| crystal | space group | system | method | theoretical bandgap [eV] | measured |
|---|---|---|---|---|---|
| ordered K1.5Rb0.5GeAs2 | Cm, no. 8 | - | rSCAN | 1.11 | - |
| BaMgOS | Cmcm, no. 63 | - | HSE06 | 3.61 | - |
| PdTiZn2 | F-43m, no. 216 | - | HSE06 | 0.00 | - |
| copper indium ditelluride | R3m, no. 160 | - | WC | 0.00 | CuInTe2 (I-42d): band gap 0.95 eV |
| CdHfZn4 | P4/mmm, no. 123 | - | WC | 0.00 | - |
| MgNi2Pd3 | P-3m1, no. 164 | - | HSEsol | 0.00 | - |
| A15 Mo3Sn | - | biaxial ε∥ = -0.8%, (110) plane | r2SCAN | 0.00 | - |
| Ag2Cl6NaSc | R3, no. 146 | - | DD-RSH-CAM | 6.30 | - |